- Sr₂YCu₂CoO₇ [Fmmm]: r²SCAN+U theoretical smallest direct gap 1.20 eV
- C₂₂H₂₈N₄O₆ [P-1]: hybrid DFT (HSE06) theoretical smallest direct gap 4.49 eV, theoretical energy gap including spin-orbit interaction 4.49 eV
- PbCeF₆ [P2/c]: hybrid DFT (HSE06) theoretical smallest direct gap 3.25 eV, theoretical energy gap including spin-orbit interaction 3.09 eV, theoretical Eg^dir (with SOC) 3.09 eV
- Li₃MnPtO₆ [C2]: hybrid DFT (HSE06) theoretical smallest direct gap 0.72 eV
- C2H4AgN3S2 [P21/c]: r²SCAN+rVV10 theoretical smallest direct gap 2.89 eV
- CsPaH₂Cl₈ [P-1]: r²SCAN+rVV10 theoretical smallest direct gap 2.91 eV, theoretical energy gap including spin-orbit interaction 2.77 eV
- KNaTlSb [F-43m]: hybrid DFT (HSE06) theoretical smallest direct gap 1.34 eV, theoretical energy gap including spin-orbit interaction 0.08 eV, theoretical Eg^dir (with SOC) 1.11 eV
- CeTiF₆ [Immm]: hybrid DFT (HSE06) theoretical smallest direct gap 3.12 eV
- Ca3PuBr8 [R-3m]: hybrid DFT (HSE06) theoretical smallest direct gap 1.64 eV
- arsenopyrite-type FeAsSe: GW (G0W0@r²SCAN) theoretical smallest direct gap 0.77 eV, Z factor at the valence band edge 0.66, quasiparticle weight at the conduction band minimum 0.67, theoretical energy gap including spin-orbit interaction 0.70 eV, theoretical Eg^dir (with SOC) 0.77 eV [observed: band gap 0.6 eV (Arrhenius slope of resistivity), band gap 0.6 eV (arsenopyrite type, ceramic, thermal gap, from data at 600-900 K, resistivity versus temperature)]
- Bi2CuRuO6 [P21/c]: r²SCAN+U theoretical smallest direct gap 0.29 eV, theoretical energy gap including spin-orbit interaction 0.16 eV
- ZnInGaS₄ [I-4]: GW (G0W0@r²SCAN) theoretical smallest direct gap 3.47 eV, Z factor at the valence band edge 0.77, quasiparticle weight at the conduction band minimum 0.80, theoretical energy gap including spin-orbit interaction 3.45 eV, theoretical Eg^dir (with SOC) 3.45 eV